First-principles data

Formula; Space group; Case; Theory; Atomic volume [A^3/atom]; experiment
trigonal ordered CuS₀.₂₅Se₀.₂₅Te₀.₅; P3m1; -; MACE-MPA-0 (machine-learned potential); 22.4; -
tetragonal Ni₂LaP₂; I4/mmm; biaxial ε∥ = -1%, (001) plane; PET-MAD-S 1.6 (machine-learned potential); 15.7; unstrained Ni2LaP2 (I4/mmm): volume 15.47 Å³/atom (diffraction)
TiTa2CN2; P-3m1; -; AM05; 10.3; -
HfZnIn2; P4/mmm; -; PET-OMAD-S (machine-learned potential); 19.3; -
Y2O2Se; P-3m1; +2.4% biaxial strain in the (0001) plane; r²SCAN; 17.8; -
rhombohedral BiMg₂SbO₆; R3̄; -; DFT-LDA; 13.2; -
MgZnO2; P4/nmm; at 1.5 GPa; optB88-vdW; 9.8; -
tetragonal PtTi₂; I4/mmm; -; PET-OMat-S (machine-learned potential); 16.0; -
MnNbPt2; P4/mmm; -; PET-OMat-S (machine-learned potential); 15.2; -
ZnV2Te4; C2/m; -; HSE; 24.7; -
tetragonal Rb₂TeO₂F₄; I4/m; -1.6% strain applied along the [001] axis; SevenNet-l3i5 (machine-learned potential); 20.7; -
Cu2SiS3; Cmc21; +1% uniaxial strain along [100]; B3LYP; 18.9; -
wurtzite boron phosphide; P6₃mc; -; DFT-LDA; 11.3; BP (F-43m): volume 11.77 Å³/atom (diffraction)
monoclinic Pt₂TaS₃TeSe₂; Cm; -; rVV10; 22.3; -
monoclinic ZnAgAu₂; C2/m; -; HSE; 16.8; -
V5Cr3; R32; -; HSE; 12.5; -